Computed values

Calculations on Cu3UO4 (I4/mmm) with LDA+U (remark: doubtful) yield a density of states within about 0.2 eV of the Fermi level of 0.077 states/eV per atom and a spin polarisation near the Fermi level of 8.98 %. Calculations on Cu2HgPbSSe3 (Cm) with r2SCAN yield a lowest optical phonon at the zone centre (negative if imaginary) of 38.95 cm⁻¹. Calculations on ScTiN (P3m1) with HSE06 yield a formation energy of -1.3 eV/atom. Calculations on LaAl2SiSn (P3m1) with r2SCAN+SOC yield a volume of 24 Å³/atom. With PBEsol, we obtain for MgZn3STe3 (Pmm2) a formation energy of -0.6 eV/atom. Calculations on SrSc2S4 (I422) (same cell size and shape as SrAl2S4) with r2SCAN yield a calculated band gap of 1.7 eV. With HSE06+BSE, we obtain for HgSiF6 (R-3) a binding energy of the lowest direct exciton of 1.818 eV and a refractive index at 589 nm with excitons of 1.602. Calculations on MgLa2SnO6 (R-3) with r2SCAN+D3(BJ)-ATM (remark: without LO-TO splitting) yield a highest zone-center phonon of 690 cm-1. Experiment gives MgLa2SnO6 (P21/c) a highest zone-centre phonon of 668.6 cm⁻¹ (powder, Raman). With PET-OMat-S (machine-learned potential), we obtain for Co2RuSn (Fm-3m) (remark: without LO-TO splitting) a highest zone-center phonon of 210 cm-1. Calculations on ZrNbMo2Ge2 (P4mm) with PBEsol yield a formation energy of -0.4 eV/atom. With HLE17, we obtain for Mg3GeN3 (R-3) a hole mass (harmonic mean over directions) of 1.206 m_e. Calculations on AgZnVO4 (I-4) (ε_biax = +0.8% in the (100) plane) with PBEsol (remark: without LO-TO splitting) yield a highest zone-center phonon of 826 cm-1. With PBEsol, we obtain for ordered InTe0.5S2.5 (P1) a mean electronic relative permittivity of 7.143 and a long-wavelength refractive index (mean over directions) of 2.673. With HSE06, we obtain for ordered Cd0.2Zn0.8S (R3m) a calculated band gap of 2.7 eV. Experimentally, Cd0.2Zn0.8S (alloy, F-43m) has a band gap of 3.25 eV (film, 190 nm, optical absorption). With MACE-MPA-0 (machine-learned potential), we obtain for VW2 (I4/mmm) (+4.5% shear strain between [001] and [110]) an energy relative to the unstrained cell of 8.267 meV/atom and a shear stress of 3.941 GPa. With HISS+SOC, we obtain for RbKCaH4 (I4mm) a calculated smallest direct gap of 5.034 eV. With MACE-MPA-0 (machine-learned potential), we obtain for L12 MnNi3 (Pm-3m) (-1.6% biaxial strain in the (001) plane) an energy relative to the unstrained cell of 5.601 meV/atom and a mean in-plane stress, positive in tension of -5.062 GPa. Calculations on Li3VSe2Te2 (Cmm2) with PBEsol yield a calculated smallest direct gap of 1.290 eV. With HSE06+D3(BJ), we obtain for orthorhombic black P (applied [100]–[001] shear of +4.5%) a density of states within about 0.2 eV of the Fermi level of 0.018 states/eV per atom, an energy relative to the unstrained cell of 10.02 meV/atom and a shear stress of 4.051 GPa. With MACE-MPA-0 (machine-learned potential), we obtain for Y2Ir3Cu (R-3m) a shear modulus (Hill average) of 53.91 GPa, a Young's modulus (Hill average) of 145.9 GPa, an elastic constant C11 of 269.2 GPa, an elastic constant C12 of 150.3 GPa, an elastic constant C13 of 107.4 GPa and an elastic constant C33 of 233.2 GPa. Calculations on CoAsO4 (C2/m) (at a pressure of 6 GPa) with rVV10 yield a volume of 10 Å³/atom. With PBEsol, we obtain for PtAuAgZn (P4mm) a density of states within about 0.2 eV of the Fermi level of 0.265 states/eV per atom, a mean Fermi velocity of 10.33 10⁵ m/s, a shear modulus (Hill average) of 46.28 GPa, a Young's modulus (Hill average) of 127.0 GPa, an elastic constant C11 of 247.3 GPa and an elastic constant C12 of 107.7 GPa. Calculations on HfPdZnSi2 (I-4m2) with PBEsol yield a formation energy of -0.5 eV/atom. Calculations on ordered Mg0.5Hg0.5Se (P-4m2) with PBEsol+D3 (remark: doubtful: it relaxed to a cell whose proportions differ from the given one's by over 8%) yield a calculated band gap of 0.8 eV.